crystal; symmetry; system; method; remark; result; experimental value
NaLiCaMgBr6; R3; -; sX-LDA; -; calculated VBM–CBM gap 4.87 eV; -
ScPd5In2; I4/mmm; neutral Sc on the In site, 32-atom supercell; rMS-RPBEl; -; DOS near EF (about ±0.4 eV) 0.321 states/eV per atom; -
Sc2ZrGaN; P4/mmm; neutral missing Ga atom, 40-atom supercell; OFR2; -; DOS near EF (about ±0.4 eV) 0.581 states/eV per atom; -
AgAu3Sn(001); C2/c; 9.7 Å thick layer; optB88-vdW; doubtful: the cells may differ in a second way, such as a distortion that only some of them made, so their differences needn't come from the stated change; work function 4.79 eV; -
KPrTe4(100); P4/nbm; 10.2 Å thick layer; PBEsol; doubtful: differences from other cells or methods may come from unequal k-meshes, smearings or other settings; spin polarization near EF 99.38 %; -
ScRhAs(001); Pnma; 15.0 Å thick layer; r2SCAN; -; surface energy per unit area 1.74 J m-2; -
Ba2GaSnAs; P-1; neutral Sn on the As site, 30-atom cell, μi = μi(pure element); r2SCAN; -; defect formation energy 2.22 eV; -
Hf6MnZn5(001); Immm; 6.8 Å thick layer; PBEsol; -; DOS near EF (about ±0.2 eV) 1.111 states/eV per atom; -
Cu3O2F2(010); P2_1/c; 12.0 Å thick layer; MS-B86bl; -; conduction band minimum below the vacuum level 4.92 eV; -
MgRhGa; P31m; -; PBEsol; -; DOS near EF (about ±0.4 eV) 0.406 states/eV per atom; -
cementite-type Cr3C(001); -; 4.5 Å thick layer; PBEsol; -; DOS near EF (about ±0.2 eV) 0.845 states/eV per atom; -
calcium metagermanate (CaGeO3); C2/c; (001)-oriented surface, 10.7 Å thick layer; PBEsol; -; ionisation energy 5.85 eV; -
wolframite-type gallium orthotantalate; -; Ir incorporated on the Ga sublattice, 25% Ir doping; HSE06; -; "calculated largest energy gap near the Fermi level 3.120 eV; calculated ε(lowest unoccupied) − ε(highest occupied) 3.120 eV"; undoped GaTaO4 (P2/c): band gap 4.61 eV (powder, diffuse reflectance)
Y2Zr2N3; C2/m; (001) surface, 16.6 Å film; GAM; -; DOS near EF (about ±0.2 eV) 0.531 states/eV per atom; -
Hf4ZrRh; P4/mmm; Y substituting for Hf (12-fold site), 25% Y; LDA (VWN); -; DOS near EF (about ±0.4 eV) 1.302 states/eV per atom; -
TiPdSi; Pnma; -; r2SCAN; -; "lattice constant a 6.334 Å; lattice constant b 3.771 Å; c-axis lattice parameter 7.385 Å"; a = 6.324, b = 3.779, c = 7.394 Å (quoted from experiment, on the paper's own axes)
Cu2SnCl6; R-3; -; vdW-DF-cx; -; E_f -0.89 eV atom⁻¹; -
CoAgCu(110); C2/m; 10.1 Å thick layer; HSEsol; doubtful: it includes the strain energy of another functional's geometry; surface energy per unit area 1.30 J m-2; -
Ta2Nb3C4; C2/m; neutral Nb interstitial, 27-atom supercell; r2SCAN; -; DOS near EF (about ±0.4 eV) 0.366 states/eV per atom; -
WMo3Se7Te; Pm; neutral H interstitial, 24-atom cell, μi = μi(pure element); PBEsol; doubtful: it includes the strain energy of another functional's geometry; defect formation energy 0.70 eV; -
ScTi4Ir5; P4/mmm; -; LDA; -; DOS near EF (about ±0.2 eV) 0.862 states/eV per atom; -
Mn2Au9Ag; P4/mmm; In incorporated on the Au sublattice (site 4 of 4), 1 out of 18; r2SCAN; not the ground state; "DOS near EF (about ±0.4 eV) 0.328 states/eV per atom; spin polarization near EF -21.62 %; net spin magnetisation per cell 18.21 μB; largest single-site spin moment (m_max) 4.475 μB"; -
Ni5Si; P-62m; Mn incorporated on the Ni sublattice (next to 9 Ni and 3 Si), 1 out of 30; PBEsol; doubtful; net spin magnetisation per cell 5.332 μB; -
Cu2CdSiO4; Pmn2_1; -; SevenNet-0 (machine-learned potential); -; E_f -1.36 eV atom⁻¹; -
La6RhCo2(11-20); P-31m; 10.4 Å thick layer; r²SCAN+rVV10; -; work function 2.64 eV; -
Mg3La4Y; P4/mmm; Lu incorporated on the Y sublattice, 1 out of 4; r2SCAN; -; substitutional energy 0.06 eV; -
β-CoGa; -; -; PBEsol+DMFT; -; "highest long-lived on-site d-electron moment in the paramagnetic (PM) phase 0.209 μB; maximum short-time (τ = 0) d-shell moment 1.368 μB"; -
WIrRhAl; I4/mmm; -; PET-MAD-S 1.6 (machine-learned potential); -; bulk modulus B 227 GPa; -
VCoPtPd; I-4m2; Ir substituting for Co, 1 in 8; PET-OMat-S (machine-learned potential); -; substitutional energy -0.30 eV; -
VMoSi4; Cmme; -; HSE06; -; E_f -0.50 eV atom⁻¹; -
La5B2N4O2; P-1; F incorporated on the O sublattice, 1 out of 4; r²SCAN+D3(BJ); -; DOS near EF (about ±0.4 eV) 0.256 states/eV per atom; -
L12 AuCu3; -; In incorporated on the Cu sublattice, 16.7% In doping; r2SCAN; -; "average distance from the impurity site to the 12 nearest atoms 2.723 Å; volume change per atom 9.618 %"; -